{"formula": "Ag6AsPSe8", "sg": "Pm", "xc": "GGA-PBEsol", "volume [Å³/atom]": 23.7}
{"formula": "YGaO3", "sg": "Pm-3m", "xc": "rSCAN", "volume [Å³/atom]": 11.2}
{"formula": "KSrSiO3F", "sg": "P-6m2", "xc": "GGA-PBEsol", "volume [Å³/atom]": 18.1}
{"formula": "Ba2PtNi3", "sg": "R-3m", "case": "under uniaxial strain of -2% in the [0001] direction", "xc": "HSE", "volume [Å³/atom]": 18.5}
{"formula": "W2Mo2P5As3", "sg": "Cm", "xc": "PET-OMAD-S (machine-learned potential)", "volume [Å³/atom]": 15.3}
{"formula": "SrHfTeO6", "sg": "P312", "xc": "LDA", "volume [Å³/atom]": 14.1}
{"formula": "Hf2SnGeO8", "sg": "Pmmn", "xc": "SevenNet-0 (machine-learned potential)", "volume [Å³/atom]": 12.0}
{"formula": "LaCrH6", "sg": "R-3m", "xc": "r²SCAN", "remark": "not the ground state", "volume [Å³/atom]": 9.6}
{"formula": "Ni2Cu7", "sg": "Immm", "xc": "GGA-PBEsol", "volume [Å³/atom]": 11.1}
{"formula": "PtNi3Si2", "sg": "P-6m2", "case": "external pressure of 1.5 GPa", "xc": "GGA-PBEsol", "volume [Å³/atom]": 11.7}
{"formula": "KNaPuCl6", "sg": "Cm", "case": "+2% biaxial strain in the (001) plane", "xc": "MACE-MPA-0 (machine-learned potential)", "volume [Å³/atom]": 34.8}
{"formula": "Fe6PtPdMn2", "sg": "P4mm", "xc": "MACE-MPA-0 (machine-learned potential)", "volume [Å³/atom]": 12.4}
{"formula": "Ba2InGaO5", "sg": "Cm", "case": "-0.5% biaxial strain in the (001) plane", "xc": "r²SCAN", "volume [Å³/atom]": 16.1}
{"formula": "Ca2LaPt2PdGa3", "sg": "Amm2", "case": "external pressure of 3 GPa", "xc": "MACE-MPA-0 (machine-learned potential)", "volume [Å³/atom]": 20.2}
{"formula": "KGaSiS4", "sg": "C2", "xc": "GGA-PBEsol", "volume [Å³/atom]": 25.4}
{"formula": "alpha-KrF2", "xc": "rVV10", "volume [Å³/atom]": 18.3}
{"formula": "wurtzite MgS", "xc": "MACE-MPA-0 (machine-learned potential)", "volume [Å³/atom]": 23.2, "experiment": "MgS (Fm-3m): volume 17.61 Å³/atom (diffraction)"}
{"formula": "PbHg3S4", "sg": "P-43m", "xc": "r²SCAN", "volume [Å³/atom]": 28.2}
{"formula": "CO2", "sg": "Cmce", "xc": "LDA", "volume [Å³/atom]": 11.4, "experiment": "CO2 (Pa-3): volume 14.82 Å³/atom (150 K, diffraction)"}
{"formula": "TaCr2B4", "sg": "Immm", "xc": "r²SCAN", "volume [Å³/atom]": 8.7}
{"formula": "LuGaH4F2", "sg": "I4/mmm", "xc": "GGA-PBEsol", "volume [Å³/atom]": 14.5}
{"formula": "Y2ScIrAl3Sn2", "sg": "Amm2", "xc": "r²SCAN", "volume [Å³/atom]": 21.1}
{"formula": "NbRh2", "sg": "Fd-3m", "xc": "HSE12", "volume [Å³/atom]": 15.1}
{"formula": "half-Heusler LiInGe", "xc": "GGA-PBEsol", "volume [Å³/atom]": 20.7}